First-principles data

When orthorhombic MoNb2O8 [No. 35] (at 2.5 GPa) is calculated with r2SCAN, the a is 3.763 Å, the unit-cell parameter b is 20.54 Å, the lattice parameter c is 3.925 Å, the density is 4.488 g/cm³, the average distance from each atom to its closest neighbor is 1.841 Å and the shortest Mo–neighbor distance in the first coordination shell is 1.712 Å. When monoclinic Zn2Pb2SSe3 [No. 8] is calculated with PBEsol, the a is 13.63 Å, the unit-cell parameter b is 3.827 Å, the lattice parameter c is 7.106 Å, the density is 7.329 g/cm³, the average distance from each atom to its closest neighbor is 2.606 Å and the β (conventional cell) is 95.75 degrees. We ran r2SCAN on orthorhombic NiZr3Ge2Si2 [No. 25] (at 10 GPa) and found that its a is 3.753 Å, its unit-cell parameter b is 6.918 Å, its lattice parameter c is 4.939 Å, its density is 6.912 g/cm³, its average distance from each atom to its closest neighbor is 2.513 Å and its shortest Ni–neighbor distance in the first coordination shell is 2.361 Å. When monoclinic Fe5VS8 [No. 6] (at 10 GPa) is calculated with r2SCAN, the a is 8.313 Å, the unit-cell parameter b is 3.162 Å, the lattice parameter c is 8.443 Å, the density is 5.003 g/cm³, the average distance from each atom to its closest neighbor is 2.180 Å and the shortest V–neighbor distance in the first coordination shell is 2.183 Å. When PtPd3Fe4 [I4/mmm] (spins ferromagnetic) is calculated with PBEsol, the a is 3.777 Å, the lattice parameter c is 14.83 Å, the density is 11.58 g/cm³ and the average distance from each atom to its closest neighbor is 2.643 Å. When Tl2PbMo2O8 [R-3m] is calculated with r2SCAN, the a is 6.053 Å, the lattice parameter c is 21.57 Å, the density is 6.813 g/cm³ and the average distance from each atom to its closest neighbor is 1.967 Å. We ran PBEsol on tetragonal Co4Y2Si3P [No. 99] (no spin) and found that its a is 3.812 Å, its lattice parameter c is 9.594 Å, its density is 6.298 g/cm³ and its average distance from each atom to its closest neighbor is 2.379 Å. When 1T-platinum(IV) selenide is calculated with r2SCAN+D3(BJ), the a is 3.733 Å, the lattice parameter c is 5.205 Å, the density is 9.333 g/cm³, the average distance from each atom to its closest neighbor is 2.514 Å, the shortest Se–neighbor distance in the first coordination shell is 2.514 Å and the longest Se–neighbour distance in the first coordination sphere is 2.514 Å. In the lab, it shows a = 3.728, c = 5.081 Å (1T) and a density of 9.53 g/cm³.